Computed values

1. tetragonal FePt2Cu in #123: r²SCAN (remark: not the ground state; doubtful: it includes the strain energy of another functional's geometry) formation energy -0.27 eV per atom
2. Ce2TeI2, 2D slab, two layers, turned 180°, I over I: PBE+D3(BJ) net spin moment 0.47 μ_B/atom
3. YAl2SiGe in P-3m1, 2 + 2 superlattice: PET-OMat-S (machine-learned potential) formation energy -0.40 eV per atom
4. trigonal HfSSe in #156: GW (G0W0 from PBE) calculated energy gap 1.29 eV
5. rhombohedral Bi2ScAlO6 in #146, 2 + 2 superlattice: GGA-PBEsol formation energy -2.32 eV per atom
6. Ti2CoRuPt2Cu2 in Pmmm, 1 + 1 superlattice: GGA-PBE net spin moment 0.00 μ_B/atom
7. tetragonal Sn2SSe in #123: r²SCAN calculated energy gap 0.00 eV
8. B2 LiMg: vdW-DF formation energy -0.08 eV per atom
9. β-gallium mononitride: GGA-PBEsol directionally averaged hole effective mass (harmonic mean) 0.350 m0; vs observed: GaN (P63mc): hole mass 0.6 m_e (density-of-states)
10. PtAg2Au2 in P2/m, 1 + 1 superlattice: PET-OMat-S (machine-learned potential) G_VRH 32.34 GPa, polycrystalline Young's modulus (Hill) 89.73 GPa, Poisson's ratio (Voigt–Reuss–Hill average) 0.387, v_L (polycrystal) 3.363 km s⁻¹, transverse wave speed c_T in a polycrystalline solid 1.443 km s⁻¹, Debye temperature Θ_D from the average sound velocity 188.0 K
11. monoclinic Ta2ZrNbSi3Ge in #6, 1 + 1 superlattice: MACE-MPA-0 (machine-learned potential) G_VRH 65.04 GPa, polycrystalline Young's modulus (Hill) 169.6 GPa, highest zone-center phonon frequency of the computed cell 336.0 cm-1, Poisson's ratio (Voigt–Reuss–Hill average) 0.304, v_L (polycrystal) 5.153 km s⁻¹, transverse wave speed c_T in a polycrystalline solid 2.735 km s⁻¹
12. vanadium(IV) oxide(R): r²SCAN (remark: doubtful: it includes the strain energy of another functional's geometry) formation energy -2.64 eV per atom; vs observed: formation enthalpy -713 kJ/mol, or -2.46 eV/atom (tetragonal)
13. Nb2Mo4IrPt in Pm: r²SCAN D(E) averaged from about 0.4 eV below to about 0.4 eV above E_F 0.991 states/eV per atom
14. TiCrCoNiSb2 in R3m, 1 + 1 superlattice: GGA-PBEsol mean atomic volume 16.5 Å³ per atom
15. WSSe, 2D slab, two layers, parallel, S over a hollow: LDA (remark: doubtful) IP 4.54 eV
16. tetragonal AgCuAl in #107: AM05 calculated energy gap 0.00 eV
17. titanium(IV) selenide, 2D slab: r²SCAN calculated energy gap 0.00 eV
18. ZrSSe in I212121: LDA (remark: doubtful: it includes the strain energy of another functional's geometry) formation energy -1.12 eV per atom
19. rhombohedral Lu2PBi in #166: rSCAN D(E) averaged from about 0.4 eV below to about 0.4 eV above E_F 0.273 states/eV per atom
20. B2CTe, 2D slab, two layers, parallel, B over B: rev-vdW-DF2 lattice parameter a 3.076 Å, average nearest-neighbour interatomic distance 1.795 Å, height difference Δz between the highest and lowest atoms 9.121 Å, center-to-center interlayer distance 6.050 Å
21. trigonal HfZrTi2Nb2N6 in #156, 2 + 2 superlattice: LDA (VWN) D(E) averaged from about 0.4 eV below to about 0.4 eV above E_F 0.390 states/eV per atom
22. hexagonal gadolinium(III) oxide: GGA-PBE directionally averaged hole effective mass (harmonic mean) 1.036 m0, highest spin magnetic moment among all atomic sites 6.775 μB
23. dibismuth tritelluride, 2D slab, two layers, turned 180°, Te over Bi: HSE electron affinity 4.26 eV
24. monoclinic TiMoSSe2Te in #6, 1 + 1 superlattice: r²SCAN (remark: doubtful: it includes the strain energy of another functional's geometry) formation energy -0.86 eV per atom
25. indium(II) telluride, 2D slab, two layers, turned 180°, Te over Te: RPBE+D3(BJ) electron affinity 3.84 eV
26. tetragonal CsSnClI2 in #123: r²SCAN lattice parameter a 6.291 Å, lattice parameter c 5.514 Å, calculated density 4.116 g/cm3, average nearest-neighbour interatomic distance 3.197 Å, average bond length from I to its 2 closest atoms 3.145 Å
27. tetragonal SrBaHf2O6 in #123: r²SCAN calculated density 7.965 g/cm3, average nearest-neighbour interatomic distance 2.229 Å, lattice parameter a 4.134 Å, lattice parameter c 8.268 Å, average bond length from Hf to its 6 closest atoms 2.067 Å
28. rutile titanium(IV) oxide: PET-OMat-S (machine-learned potential) G_VRH 111.0 GPa, polycrystalline Young's modulus (Hill) 283.1 GPa, second-order elastic constant C11 263.3 GPa, second-order elastic constant C12 168.0 GPa, second-order elastic constant C13 151.2 GPa, second-order elastic constant C33 466.8 GPa; vs observed: shear modulus 111.5 GPa (polycrystal, 298 K, density 4250 kg/m3, read from graph), Young's modulus 283 GPa (rutile, ceramic), C11 268 GPa (single crystal, 300 K), C12 177 GPa, C13 147 GPa (rutile, single crystal), C33 469.9 GPa (rutile, single crystal)
29. Ga2TeSe, sheet, two layers, turned 180°, Te over a hollow: HSE06@PBE calculated minimum vertical band gap 1.645 eV
30. Ni2SnBi in P-3m1, 2 + 2 superlattice: LAK (remark: doubtful: it includes the strain energy of another functional's geometry) formation energy 0.12 eV per atom
31. FeI2, sheet, two layers, parallel, I over a deeper I: rev-vdW-DF2 net spin moment 1.33 μ_B/atom
32. GaAlP2 in R3m: PBE+D3 mean atomic volume 20.6 Å³ per atom